Formula, Symmetry, Case, Method, Remark, Result, expt.
CaMgSe2, P4/mmm, -, PET-OMAD-S+D3(BJ) (machine-learned potential), -, VRH shear modulus G 39.74 GPa; Young's modulus (Voigt–Reuss–Hill average) 98.39 GPa; elastic stiffness coefficient c11 113.6 GPa; elastic stiffness coefficient c12 51.59 GPa; elastic stiffness coefficient c13 22.49 GPa; elastic stiffness coefficient c33 142.6 GPa, -
NbPtAg4, F-43m, on the lattice of NbPtCu4, DFT-PBEsol, without LO-TO splitting, highest Γ-point phonon frequency 556 cm⁻¹, -
CaMnRhP2, I-4m2, "+1% uniaxial strain along [100], other dimensions held", DFT-HSE06, -, computed band gap Eg 0.00 eV, -
MoO2I2, C2/c, -, rVV10, without LO-TO splitting, highest Γ-point phonon frequency 767 cm⁻¹, -
Si3As4, P63/m, -, PET-OMat-S (machine-learned potential), -, formation energy 0.21 eV atom⁻¹, -
Mg3Nb2, R-3m, -, SevenNet-l3i5 (machine-learned potential), -, formation energy 0.18 eV atom⁻¹, -
AgAlSe2, P3m1, +0.5% uniaxial strain along [1-100], DFT-PBEsol, without LO-TO splitting, highest Γ-point phonon frequency 359 cm⁻¹, -
Te3SeO8, C2, under 8 GPa, HSEsol, -, mean atomic volume 12.5 Å³/atom, Te3SeO8 (P-1) at ambient pressure: volume 14.64 Å³/atom (diffraction)